In experiments on MgZn2O3 (alloy, P63mc), the band gap is 3.99 eV (film, optical transmission). revTPSS predicts that MgZn$_{2}$O$_{3}$ (R3) has a calculated largest spacing between adjacent energy levels near the Fermi level of 1.460 eV and a calculated energy gap between occupied and unoccupied states of 1.460 eV.

As measured, undoped PbBi4Te7 (P-3m1) has a band gap of 0.2 eV. revPBE+D3(BJ) predicts that the neutral point defect Te$_{Bi}$ (site 2 of 2) in PbBi$_{4}$Te$_{7}$ (P-3m1) (36 atoms/cell) has a calculated largest spacing between adjacent energy levels near the Fermi level of 0.353 eV and a calculated energy gap between occupied and unoccupied states of 0.000 eV.

PBEsol predicts that Sc$_{6}$In$_{2}$GaN$_{9}$ (P-31m) has a calculated largest spacing between adjacent energy levels near the Fermi level of 0.918 eV and a calculated energy gap between occupied and unoccupied states of 0.918 eV.

r2SCAN gives the neutral point defect V$_{Ba}$ (10-fold site) in Ba$_{3}$GeO$_{5}$ (I4/mcm) (36 atoms/cell) a calculated largest spacing between adjacent energy levels near the Fermi level of 4.511 eV and a calculated energy gap between occupied and unoccupied states of 0.000 eV.

PBE+D4 predicts that the neutral point defect V$_{N}$ (next to 1 Ga and 3 In) in In$_{2}$GaAlN$_{4}$ (Pm) (32 atoms/cell) has a calculated largest spacing between adjacent energy levels near the Fermi level of 1.558 eV and a calculated energy gap between occupied and unoccupied states of 0.000 eV.

HSEsol predicts that sodium yttrium fluoride (R-3m) has a calculated largest spacing between adjacent energy levels near the Fermi level of 8.725 eV and a calculated energy gap between occupied and unoccupied states of 8.725 eV.

Measurements on GeS (Pnma) find a band gap of 1.59 eV (single crystal, room-temperature absorption). rev-vdW-DF2 predicts that α-germanium monosulfide has a calculated largest spacing between adjacent energy levels near the Fermi level of 1.074 eV and a calculated energy gap between occupied and unoccupied states of 1.074 eV.

Measurements on GaSb (F-43m) find a band gap of 0.81 eV (zinc blende, 0 K, temperature-dependent photoluminescence). rSCAN predicts that gallium antimonide has a calculated largest spacing between adjacent energy levels near the Fermi level of 0.449 eV and a calculated energy gap between occupied and unoccupied states of 0.449 eV.

Measurements on undoped HfO2 (monoclinic, P21/c) find a band gap of 5.8 eV. optB88-vdW predicts that the point defect N$_{O}$ (4-fold site) in baddeleyite-type hafnium dioxide (doped with 6.25% nitrogen) has a calculated largest spacing between adjacent energy levels near the Fermi level of 3.191 eV and a calculated energy gap between occupied and unoccupied states of 0.409 eV.

RPBE gives a neutral Se vacancy in Hg3Zn3Se3Te2S (P31m) (36-atom cell) a calculated largest spacing between adjacent energy levels near the Fermi level of 0.974 eV and a calculated energy gap between occupied and unoccupied states of 0.974 eV.

HSE06@PBE gives the point defect Ga$_{Al}$ in Li$_{2}$InAlSe$_{4}$ (I-4) (1/4 substitution) a calculated largest spacing between adjacent energy levels near the Fermi level of 2.998 eV and a calculated energy gap between occupied and unoccupied states of 2.998 eV.

r2SCAN+rVV10 predicts that Ge2Sc2Te5 (P-3m1) has a calculated largest spacing between adjacent energy levels near the Fermi level of 0.796 eV and a calculated energy gap between occupied and unoccupied states of 0.796 eV.

PBE+D3(BJ) gives the point defect Al$_{Ge}$ (4-fold site) in Ge$_{3}$Si$_{3}$N$_{8}$ (Imm2) (1/6 substitution) a calculated largest spacing between adjacent energy levels near the Fermi level of 2.195 eV and a calculated energy gap between occupied and unoccupied states of 0.000 eV.

HSE06@PBE gives Si$_{6}$ON$_{7}$ (P1) (closely spaced dopants) a calculated largest spacing between adjacent energy levels near the Fermi level of 3.385 eV and a calculated energy gap between occupied and unoccupied states of 3.385 eV.

PBE0@PBE gives W2Mo2S5Se3 (P3m1) a calculated largest spacing between adjacent energy levels near the Fermi level of 1.769 eV and a calculated energy gap between occupied and unoccupied states of 1.769 eV.

GLLB-SC gives the point defect Br$_{Cl}$ (site 4 of 8) in MgZn$_{3}$Cl$_{8}$ (P1) (1/16 substitution) a calculated largest spacing between adjacent energy levels near the Fermi level of 6.980 eV and a calculated energy gap between occupied and unoccupied states of 6.980 eV.

PBE0@PBE predicts that the neutral point defect Pb$_{Si}$ (site 1 of 2) in PbSiC$_{2}$ (P3m1) (32 atoms/cell) has a calculated largest spacing between adjacent energy levels near the Fermi level of 1.826 eV and a calculated energy gap between occupied and unoccupied states of 1.826 eV.

As measured, undoped BiSb3Te6 (alloy, R-3m) has a band gap of 0.17 eV (FTIR absorption edge). TPSS predicts that a neutral O interstitial in BiSb3Te6 (Cm) (30-atom cell) has a calculated largest spacing between adjacent energy levels near the Fermi level of 0.210 eV and a calculated energy gap between occupied and unoccupied states of 0.210 eV.

WC predicts that Ag$_{2}$ClBr (R-3m) has a calculated largest spacing between adjacent energy levels near the Fermi level of 0.534 eV and a calculated energy gap between occupied and unoccupied states of 0.534 eV.

r2SCAN predicts that the point defect Sn$_{As}$ in K$_{3}$Li$_{3}$PAs (R3m) (1/4 substitution) has a calculated largest spacing between adjacent energy levels near the Fermi level of 0.785 eV and a calculated energy gap between occupied and unoccupied states of 0.000 eV.

HSE06+D3(BJ) gives Cd$_{2}$Zn$_{2}$S$_{3}$Te (P3m1) a calculated largest spacing between adjacent energy levels near the Fermi level of 0.335 eV and a calculated energy gap between occupied and unoccupied states of 0.335 eV.

Experimentally, undoped WO3 (P21/c) has a band gap of 2.68 eV (bulk). AM05 predicts that the point defect Ta$_{W}$ in tungstic oxide (Cmcm) (doped with 25% tantalum and biaxially strained by +2.4% in the (010) plane) has a calculated largest spacing between adjacent energy levels near the Fermi level of 1.440 eV and a calculated energy gap between occupied and unoccupied states of 0.000 eV.

In the lab, Mo2Se3Te (alloy, P63/mmc) shows an optical gap of 1.42 eV (1 layer, photoluminescence peak). PBE+D3(BJ) gives Mo$_{2}$Se$_{3}$Te (P3m1) a calculated largest spacing between adjacent energy levels near the Fermi level of 0.358 eV and a calculated energy gap between occupied and unoccupied states of 0.358 eV.

rev-vdW-DF2 gives Ba2ZrHfO6 (P4/mmm) a calculated largest spacing between adjacent energy levels near the Fermi level of 3.254 eV and a calculated energy gap between occupied and unoccupied states of 3.254 eV.

PBE predicts that zinc silicon nitride (R3m) has a calculated largest spacing between adjacent energy levels near the Fermi level of 0.723 eV and a calculated energy gap between occupied and unoccupied states of 0.723 eV.

HSE03 predicts that the point defect As$_{P}$ in Na3As-type lithium phosphide (+2% biaxial strain in the (0001) plane, 1/18 doping) has a calculated largest spacing between adjacent energy levels near the Fermi level of 1.239 eV and a calculated energy gap between occupied and unoccupied states of 1.239 eV.

r2SCAN predicts that a neutral Ge vacancy in GeSiN2O (Cm) (30-atom cell) has a calculated largest spacing between adjacent energy levels near the Fermi level of 2.358 eV and a calculated energy gap between occupied and unoccupied states of 0.739 eV.

Experiment gives undoped Zn3P2S8 (P-4n2) a band gap of 3.12 eV (optical). RPBE+D3 predicts that the point defect Al$_{Zn}$ (site 2 of 2) in Zn$_{3}$P$_{2}$S$_{8}$ (P-4n2) (1/6 substitution) has a calculated largest spacing between adjacent energy levels near the Fermi level of 2.088 eV and a calculated energy gap between occupied and unoccupied states of 0.000 eV.

HSE03 predicts that a two-dimensional (2D) nanosheet of aluminum trichloride has a calculated largest spacing between adjacent energy levels near the Fermi level of 6.693 eV and a calculated energy gap between occupied and unoccupied states of 6.693 eV.

LAK gives Bi substituting for Ge (site 3 of 3) in Ge3Si5 (Cm) (8.33% Bi) a calculated largest spacing between adjacent energy levels near the Fermi level of 0.819 eV and a calculated energy gap between occupied and unoccupied states of 0.000 eV.

PBE0@PBE predicts that a neutral Ge-on-Si antisite (site 1 of 2) in GeSi3O8 (Cmmm) (24-atom cell) has a calculated largest spacing between adjacent energy levels near the Fermi level of 6.178 eV and a calculated energy gap between occupied and unoccupied states of 6.178 eV.

PBE0 predicts that BiSbSe$_{3}$ (R3m) ((0001) biaxial strain, ε$_{∥}$ = -0.5%) has a calculated largest spacing between adjacent energy levels near the Fermi level of 0.907 eV and a calculated energy gap between occupied and unoccupied states of 0.907 eV.